First-principles data

Within PBEsol, Ba₃InO₄F (#140) is found to have a formation energy per atom of -2.59 eV atom⁻¹. Within r2SCAN, Zr₂OsCo (#166) (remark: not the ground state) is found to have a formation energy per atom of -0.48 eV atom⁻¹. Within LDA, Hf₂TiNi₄Ge₄ (#71) (remark: doubtful: it includes the strain energy of another functional's geometry) is found to have a formation energy per atom of -0.69 eV atom⁻¹. Within PET-OMat-S (machine-learned potential), Ti₃NbSi₂ (#65) is found to have a formation energy per atom of -0.67 eV atom⁻¹. CaCrF₆ (#148) was studied in LDA, where its formation energy per atom equals -3.34 eV atom⁻¹. InGaP₂ (#156) was studied in optB88-vdW, where its formation energy per atom equals -0.27 eV atom⁻¹. Within RPA@r2SCAN, CsCl-type SnTe is found to have a formation energy per atom of -0.02 eV atom⁻¹. As measured, SnTe (Fm-3m) has a formation enthalpy of -60.7 kJ/mol (298 K). Nb3Al2 (P4/mbm) was studied in PBEsol, where its formation energy per atom equals -0.26 eV atom⁻¹. Within PBEsol, SbVO4 (I41/a) is found to have a formation energy per atom of -1.87 eV atom⁻¹. Within r2SCAN+rVV10, CsAcSe2 (P63/mmc) is found to have a formation energy per atom of -2.10 eV atom⁻¹. CuBiS (#1) was studied in PET-OMat-S (machine-learned potential), where its formation energy per atom equals -0.11 eV atom⁻¹. ZnRhCo₂C (#123) was studied in PBEsol, where its formation energy per atom equals -0.07 eV atom⁻¹. BaSrCaFeSe₆ (#131) was studied in HSE06 (remark: doubtful: it includes the strain energy of another functional's geometry), where its formation energy per atom equals -1.05 eV atom⁻¹. Li₃CuCl₄ (#160) was studied in WC (remark: doubtful: it includes the strain energy of another functional's geometry), where its formation energy per atom equals -1.49 eV atom⁻¹. ZnPbTeO₆ (#149) was studied in r2SCAN, where its formation energy per atom equals -1.21 eV atom⁻¹. Within PBEsol, Na₂SnBr₄ (#65) is found to have a formation energy per atom of -1.35 eV atom⁻¹. Ag2GeS3 (Cc) was studied in PET-OMat-S (machine-learned potential), where its formation energy per atom equals -0.23 eV atom⁻¹. Measurements on Ag2GeS3 (Cmc21) find a formation enthalpy of -198 kJ/mol (298 K, EMF). Within HSE06, Zr₃TiO (#221) (remark: doubtful: it includes the strain energy of another functional's geometry) is found to have a formation energy per atom of -1.13 eV atom⁻¹. YTaO₄ (#36) was studied in optPBE-vdW, where its formation energy per atom equals -3.45 eV atom⁻¹. Experiment gives YTaO4 (M' monoclinic, P2/c) a formation enthalpy of -2067 kJ/mol (powder, 298 K, oxide melt solution calorimetry with literature oxide enthalpies). Cd₂Al₂S₄Se (#164) was studied in PET-OMat-S+D3(BJ) (machine-learned potential), where its formation energy per atom equals -0.84 eV atom⁻¹. Within PBEsol, ZrPd₂Co (#123) is found to have a formation energy per atom of -0.56 eV atom⁻¹. HfTi₂Se₆ (#163) was studied in HSE06+D3(BJ) (remark: doubtful: it includes the strain energy of another functional's geometry), where its formation energy per atom equals -1.34 eV atom⁻¹. Within LAK, NaLiMoO4 (I-4) (remark: doubtful: it includes the strain energy of another functional's geometry) is found to have a formation energy per atom of -2.32 eV atom⁻¹. Within PET-OMAD-S (machine-learned potential), Y₄AlBi₅ (#87) is found to have a formation energy per atom of -0.66 eV atom⁻¹.